[BEEF-vdW] alpha-ThSi2-type LaSi2: calculated band gap E_g = 0.0 eV; vs expt.: band gap = 0 eV (a metal, no gap)
[MN15-L] SrMg2Sb2 [I4/mmm], on the lattice of SrMg2Bi2: threshold energy for strong absorption (10 per micrometer) = 1.681 eV, reflectance at 589 nm = 43.09 %, refractive index at 589 nm = 4.283, k (589 nm) = 1.482, refractive index at 193 nm = 0.740, k (193 nm) = 1.981
[LDA] GeSnS2Se2 [Cm] (remark: doubtful): CBM effective mass = 0.39 m_e
[PBEsol] Sn3Ge3N8 [R-3m] (remark: without LO-TO splitting): top zone-centre optical mode = 791 cm-1
[MACE-MPA-0 (machine-learned potential)] CaPbSe2 [P4/mmm]: E_form = -1.3 eV per atom
[LDA] CoZrF6 [R-3]: calculated band gap E_g = 0.0 eV
[PBEsol] MoW3O6 [R3]: bulk elastic modulus = 311 GPa
[r2SCAN+D3(BJ)] Zr3Se4Te2 [P3m1] (remark: without LO-TO splitting): top zone-centre optical mode = 254 cm-1
[HSE06] NbV5Sn2 [P-4m2]: density of states within about 0.2 eV of the Fermi energy = 0.868 states/eV per atom
[PBEsol] Pd5AuIn2 [I4/mmm]: min. optical phonon freq. at Γ (imag. as negative) = 54.59 cm-1, 300 K lattice-scattering resistivity in the basal plane = 11.80 μΩ cm, phonon-induced electrical resistivity in the c direction at room temperature = 8.517 μΩ cm, λ_e-ph = 0.155, electronic mean free path at room temperature = 17.61 nm
[HSE06] Hf5W [P4/mmm]: elastic stiffness c33 = 129.7 GPa, elastic stiffness c44 = 63.47 GPa, Voigt-Reuss-Hill Poisson ratio ν_VRH = 0.306, v_L (polycrystal) = 3.574 km/s, transverse sound velocity v_t of the polycrystalline aggregate = 1.889 km/s, Debye characteristic temperature from elastic data = 225.9 K
[r²SCAN] RbNa2SbO4 [I-42m], +3% biaxial strain in the (001) plane: min. optical phonon freq. at Γ (imag. as negative) = 96.94 cm-1, mean electronic dielectric constant ε_∞ = 2.691, polarization-averaged long-wavelength refractive index = 1.641, refractive index difference n_e − n_o = 0.015